1. NiC2N2S2 in P-1: rVV10+SOC maximum spin magnetic moment on a single atom 1.293 μB, largest orbital moment magnitude on any atom 0.096 μB [experimental value: NiC2N2S2 (C2/m): ordered moment 1.75 μB (for Ni, 1.5 K, neutron powder diffraction)]
2. monoclinic BaPbCu4O6 in C2/m, #12: HSE06 VRH shear modulus G 42.29 GPa, Hill Young's modulus E_H 111.1 GPa, largest normal-mode wavenumber at the simulation cell's Brillouin-zone center 596.9 cm-1, Poisson's ratio (Hill) 0.314, polycrystalline longitudinal sound velocity 4.822 km/s, polycrystalline shear wave velocity 2.513 km/s
3. brownmillerite Sr2In2O5, [100] axis strained uniaxially by -0.8%: PBEsol strain energy E_s 0.317 meV/atom, applied uniaxial stress (σ > 0 for tension) -0.821 GPa
4. tetragonal Ti2VSi2 in P4/mbm, #127, [110] axis strained uniaxially by +0.5%: BEEF-vdW N(E) within ~0.2 eV of E_F 0.569 states/eV per atom, strain energy E_s 0.305 meV/atom, applied uniaxial stress (σ > 0 for tension) 1.306 GPa